Calculations on Co₄Ge (#15) (spin polarisation off) with r²SCAN yield a volume of 10.8 Å³ per atom.
Calculations on V8CrFe3 (C2/m) with MACE-MPA-0 (machine-learned potential) yield a volume of 12.6 Å³ per atom.
With r²SCAN, we obtain for Ni3Te4 (R-3m) (at 10 GPa) a computed band gap of 0.00 eV.
With PBEsol, we obtain for an isolated sheet of hafnium disulfide a mean electron effective mass of 0.40 electron masses.
In experiments on Se (P21/c) at ambient pressure, the volume is 29.25 Å³/atom (150 K, diffraction). Calculations on Se (P-1) (at 1 GPa) with rev-vdW-DF2 yield a volume of 27.9 Å³ per atom.
With r²SCAN, we obtain for Ru₇Al (#225) a longitudinal speed of sound in a polycrystal of 6.678 km/s, a transverse speed of sound in a polycrystal of 3.657 km/s and an elastic Debye temperature of 508.1 K.
With HSE06, we obtain for AgPbSeF (P4/nmm) (remark: doubtful: it includes the strain energy of another functional's geometry) a formation energy of -1.11 eV per atom.
Calculations on scheelite lutetium orthovanadate (-2.4% equibiaxial strain in (110)) with r²SCAN yield a mean electron effective mass of 2.47 electron masses.
With r²SCAN+D3(BJ), we obtain for Hf₂Sn₃S₄Se₆ (#156) (-1.5% equibiaxial strain in (0001)) a hole mass (harmonic mean over directions) of 0.284 m_e, an energy relative to the unstrained cell of 5.613 meV/atom and a mean in-plane stress, positive in tension of -2.438 GPa.
With PBEsol, we obtain for TiMo₇ (#65) (-3% equibiaxial strain in (100)) a computed band gap of 0.00 eV.
With PBEsol, we obtain for Pb4Mg2Se5Te (P-3m1) (-1.2% biaxial strain in the (11-20) plane) an energy relative to the unstrained cell of 2.389 meV/atom and a mean in-plane stress, positive in tension of -1.217 GPa.
Calculations on Cd₇ZnSeTe₇ (#160) with PBEsol yield a volume of 32.7 Å³ per atom.
Experiment gives unstrained Co2B (I4/mcm) a volume of 8.85 Å³/atom (diffraction). Calculations on Co2B (I4/mcm) (+1% uniaxial strain along [110]) with HSE12s (remark: doubtful: it relaxed to a cell whose proportions differ from the given one's by over 8%) yield a volume of 9.7 Å³ per atom.
With r²SCAN, we obtain for C₁₄H₁₂N₂O₄ (#2) (remark: doubtful) a mean electron effective mass of 3.08 electron masses.
With r²SCAN+D3(BJ), we obtain for HfTi₂S₆ (#12) a volume of 20.1 Å³ per atom.
With PET-OMat-S (machine-learned potential), we obtain for Ti₄Zr₄CN (#12) (remark: without LO-TO splitting) a highest zone-center phonon frequency of 659 cm⁻¹.
With HSE06, we obtain for Sr₂HfPtO₆ (#225) (under 5 GPa) a computed smallest direct gap of 3.872 eV and a median energy of the optical transitions of 9.371 eV.
With PBEsol, we obtain for Fe₂Pt₂Ni₃ (#65) (-0.5% axial strain in the [100] direction) a volume of 12.2 Å³ per atom.
Calculations on CoRuAg₁₄ (#65) with HSE12s yield a density of states within about 0.4 eV of the Fermi level of 0.250 states/eV per atom, a spin polarisation near the Fermi level of -3.36 % and a largest spin moment on one atom of 2.021 μB.
Calculations on ordered AlP₀.₅As₀.₅ (#166) (using the Ga₂PAs cell parameters) with r²SCAN yield a mean distance to the nearest neighbour of 2.365 Å and a mean distance from the Al site to its 4 nearest neighbours of 2.444 Å.
With PET-OMat-S (machine-learned potential), we obtain for TiRuCo₂Si₅ (#156) a lowest optical phonon at the zone centre (negative if imaginary) of -70.86 cm⁻¹.
With mBEEF, we obtain for Mn₂IrNi₃Ga₂ (#115) a net magnetic moment of 1.15 μB per atom.
With GLLB-SC, we obtain for Mg2CdS2Te (Cmc21) (+4.5% biaxial strain in the (001) plane) a hole mass (harmonic mean over directions) of 1.275 m_e.
Calculations on NaScTe₂ (#194) with LDA yield a shear modulus (Hill average) of 18.18 GPa, a Young's modulus (Hill average) of 47.29 GPa, an elastic constant C11 of 75.32 GPa, an elastic constant C12 of 24.60 GPa and an elastic constant C13 of 22.63 GPa.